Simulation summary

crystal & symmetry & system & method & remark & result & lab value \\
\hline
BaSrTiPbO$_6$ & Pmm2, orthorhombic & (001) plane strained biaxially by +2.4% & HSEsol & - & theoretical minimum direct band gap 2.733 eV & - \\
GaLu$_3$O$_6$ & R3, rhombohedral & - & MACE-MPA-0 (machine-learned potential) & - & B$_0$ 158 GPa & - \\
ordered Zr$_{0.25}$Hf$_{0.75}$S$_2$ & - & 2D slab & DFT-PBE & doubtful & electron effective mass m* 0.47 m0 & - \\
Sn2SiGe3 & P3m1 & - & DFT-r2SCAN & - & formation enthalpy 0.10 eV/atom & - \\
ordered Mg$_{0.125}$Cd$_{0.5}$Zn$_{0.375}$O & Pm, monoclinic & uniaxial [001] strain of +1.2% & DFT-r2SCAN & - & longest Zn–X distance (X = first-shell neighbor) 2.003 Å; avg. transverse strain ε$_T$ -0.478 % & - \\
HgCl & I4/mmm & - & SevenNet-0+D3(BJ) (machine-learned potential) & - & average volume per atom 27.9 A^3/atom & volume 27.35 Å³/atom (diffraction) \\
Sn$_2$Pt$_3$Se$_{10}$ & P$\bar{3}$m1, trigonal & - & PBE+D3(BJ) & - & theoretical density 8.120 g/cm^3; nearest-neighbor distance averaged over all atoms 2.607 Å; lattice parameter a 3.798 Å; lattice parameter c 26.40 Å; average Sn-site bond length (6 nearest neighbors) 2.724 Å & - \\
Ba$_2$ZrSnO$_6$ & P4/mmm, tetragonal & uniaxial [001] strain of -2% & DFT-PBE & - & hole eff. mass (directional harmonic avg.) 1.134 m0 & - \\
GeS & - & 2D slab, biaxially strained in plane by +1.2% & DFT-r2SCAN & - & hole eff. mass (directional harmonic avg.) 0.651 m0; strain energy per atom 1.500 meV atom⁻¹; avg. in-plane σ$_{2D}$ (tension > 0) 0.584 N/m & - \\
MgZnBiI & P3m1 & - & DFT (LDA) & - & formation enthalpy -0.20 eV/atom & - \\
Se & P3$_1$21, trigonal & - & CHGNet 0.3.0 (machine-learned potential) & doubtful: it includes the strain energy of another functional's geometry & relative energy vs. the C2/m polymorph -179.4 meV atom⁻¹ & - \\
Bi$_3$SbTe$_6$ & - & 2D slab, uniaxially strained by +2% along a shortest lattice vector & DFT-r2SCAN & - & strain energy per atom 1.998 meV atom⁻¹; σ$_{2D}$ (uniaxial, tensile positive) 1.024 N/m & - \\
ordered Si$_{0.25}$Ge$_{0.75}$O$_2$ & Immm, orthorhombic & - & DFT-PBE & - & electron effective mass m* 0.28 m0 & - \\
PtNiAl$_3$ & P3m1, trigonal & - & DFT-r2SCAN & - & density of electronic states g(E) within roughly 0.2 eV on either side of the Fermi level 0.196 states/eV per atom & - \\
LiSbS2 & P4/mmm & - & DFT-PBEsol & - & theoretical density 4.121 g/cm^3; nearest-neighbor distance averaged over all atoms 2.616 Å; lattice parameter a 3.854 Å; lattice parameter c 5.232 Å; shortest Li nearest-neighbor distance 2.616 Å & - \\
ordered NbW$_{0.5}$Mo$_{0.5}$S$_3$Se & - & 2D slab, biaxially strained in plane by -0.75% & PET-OMat-S (machine-learned potential) & - & strain energy per atom 1.421 meV atom⁻¹; avg. in-plane σ$_{2D}$ (tension > 0) -0.974 N/m & - \\
ZrSi & P6$_3$/mmc, hexagonal & (0001) plane strained biaxially by +0.8% & DFT-PBE & doubtful: the k-mesh, or the interpolation on it, may be too coarse & density of electronic states g(E) within roughly 0.2 eV on either side of the Fermi level 0.350 states/eV per atom; average Fermi velocity 4.120 10⁵ m/s & - \\
GaB$_2$As$_3$ & Imm2, orthorhombic & - & PW91 & - & theoretical band gap 0.55 eV & - \\
MoSi$_4$C$_5$ & P3m1, trigonal & - & PET-OMAD-S (machine-learned potential) & - & formation enthalpy -0.04 eV/atom & - \\
CdTe & - & (110) plane strained biaxially by +0.5% & Stillinger-Weber (force field) & - & strain energy per atom 0.295 meV atom⁻¹; mean biaxial stress (tension positive) 0.273 GPa & - \\
BeSc$_2$P$_2$S & P$\bar{6}$m2, hexagonal & P = 3 GPa & DFT-PBE & doubtful: the gap is so narrow that the bands may be inverted & electron effective mass m* 0.56 m0 & - \\
NaBaZrBiO$_6$ & F$\bar{4}$3m, cubic & (001) plane strained biaxially by -0.5% & HSE06@PBE & - & theoretical minimum direct band gap 3.274 eV & - \\
B20 RuSi & - & - & PW91 & - & theoretical band gap 0.22 eV & band gap 0.31 eV (activated resistivity) \\
TaNb$_2$P$_3$ & Cm, monoclinic & - & DFT-PBE & - & B$_0$ 194 GPa & - \\
KNbO3 & P4mm & -2.4% biaxial strain in the (001) plane & DFT-PBE & without LO-TO splitting & top zone-centre optical mode 810 cm⁻¹ & unstrained KNbO3 (orthorhombic perovskite, Amm2): highest zone-centre phonon 600 cm⁻¹ (ceramic, 300 K, Raman) \\
herzenbergite (SnS) & - & - & GW (G0W0 from PBE) & - & theoretical minimum direct band gap 1.408 eV & smallest direct gap 1.33 eV (orthorhombic layered, single crystal, 300 K, spectroscopic ellipsometry) \\
YScGaN$_3$ & P3m1, trigonal & uniaxial [11$\bar{2}$0] strain of +2% & GLLB-SC & - & theoretical minimum direct band gap 3.230 eV & - \\
GdN & Fm-3m & -4.5% biaxial strain in the (001) plane, other dimensions held & DFT-PBEsol & - & net spin moment 3.49 Bohr magnetons per atom & unstrained GdN (Fm-3m): saturation moment per atom 3.5 μB \\
D023 ZrAl3 & I4/mmm & - & DFT-r2SCAN & - & average volume per atom 17.2 A^3/atom & volume 17.28 Å³/atom (diffraction) \\
HgInGaTe4 & I-4 & +2.25% biaxial strain in the (001) plane & HSE06@PBE & - & theoretical band gap 1.14 eV & - \\
Mn$_2$SbCd & P$\bar{6}$m2, hexagonal & - & PET-OMat-S (machine-learned potential) & without LO-TO splitting & top zone-centre optical mode 200 cm⁻¹ & - \\
rock-salt LaP & - & (001) plane strained biaxially by -1.5% & DFT-PBEsol & - & average volume per atom 26.1 A^3/atom & unstrained LaP (Fm-3m): volume 27.34 Å³/atom (diffraction) \\